According to GW (G₀W₀@r2SCAN), InSe in Cm has a theoretical energy band gap of 1.29 eV. Experimentally, InSe (phase not stated) has a band gap of 1.3 eV (300 K).
At the HLE17 level, lutetium stannate in Fd-3m, no. 227 shows a theoretical energy band gap of 3.64 eV.
At the GW (G₀W₀@r2SCAN) level, HfSSe in Pnma, no. 62 shows a theoretical energy band gap of 1.56 eV.
According to DFT-r2SCAN, the magnesium lead tin telluride MgPb2SnTe4 in P2/m, no. 10 has a theoretical energy band gap of 0.31 eV.
According to DFT (LDA), WSSe in R3m, no. 160 ((0001) biaxial strain, ε = +1.5%) has a theoretical energy band gap of 0.75 eV. As measured, WSSe (R3m) has an optical gap of 1.84 eV (film, 1 layer, photoluminescence band centre).
At the DFT-r2SCAN level, the strontium rhodium silicide SrRhSi3 in I4mm, no. 107 shows a theoretical energy band gap of 0.00 eV.
At the rVV10+SOC level, Fe2CuAl3 intermetallic in P4/mmm, no. 123 shows a theoretical energy band gap of 0.00 eV.
At the GLLB-SC level, zinc silicon nitride in I-42d, no. 122 ((110) biaxial strain, ε = +1%) shows a theoretical energy band gap of 4.93 eV.
At the DFT-r2SCAN level, Sc2InGa2N5 in I4mm shows a theoretical energy band gap of 1.00 eV.
According to r2SCAN+rVV10, CaLa2TiO6 in R-3 has a theoretical energy band gap of 3.74 eV.
At the HSEsol level, zinc-blende ZnTe (shear strain of +4.5% between the [001] and [110] directions) shows a theoretical energy band gap of 1.93 eV. When unstrained ZnTe (F-43m) is measured, the band gap is 2.39 eV (2 K).
According to r2SCAN-L, Ba2TaSnO6 in P4/mmm (at 8 GPa) has a theoretical energy band gap of 0.00 eV.
At the DFT-PBEsol level, ordered Ga0.5Al0.5Sb in Pmm2, no. 25 shows a theoretical energy band gap of 0.62 eV.
According to DFT-PBEsol, ScPt2Zn intermetallic in I4/mmm, no. 139 (uniaxially strained by -1.5% along [100]) has a theoretical energy band gap of 0.00 eV.
According to PBEsol+SOC, the tungsten niobium carbide WNbC2 in R3m, no. 160 has a theoretical energy band gap of 0.00 eV.
At the DFT-HSE06 level, CaRu3B2 in P6/mmm shows a theoretical energy band gap of 0.00 eV.
According to rev-vdW-DF2, Y4GaPS2 in P2/m, no. 10 has a theoretical energy band gap of 0.00 eV.
According to DFT-PBEsol, ZnPb4SSe4 in Imm2, no. 44 has a theoretical energy band gap of 0.00 eV.
According to DFT-PBEsol, Ir2CuAl4 intermetallic in R-3m, no. 166 has a theoretical energy band gap of 0.00 eV.
At the B3PW91 level, silver aluminum selenide in P3m1, no. 156 ((0001) biaxial strain, ε = -0.5%) shows a theoretical energy band gap of 2.07 eV. In experiments on unstrained AgAlSe2 (chalcopyrite, I-42d), the band gap is 2.55 eV.
According to DFT-HSE06, TlCdF2Cl in P4mm, no. 99 has a theoretical energy band gap of 3.56 eV.
According to v2-sregTM, the zinc tantalum nitride ZnTa2N4 in Fd-3m, no. 227 has a theoretical energy band gap of 0.40 eV.
According to DFT-r2SCAN, the cesium palladium hydride Cs2PdH4 in P42/mnm, no. 136 has a theoretical energy band gap of 3.20 eV.
According to DFT-HSE06, β-MoNi4 (+3% (001) biaxial strain, out-of-plane dimension fixed) has a theoretical energy band gap of 0.00 eV. When unstrained MoNi4 (I4/m) is measured, the band gap is 0 eV (metallic, no gap).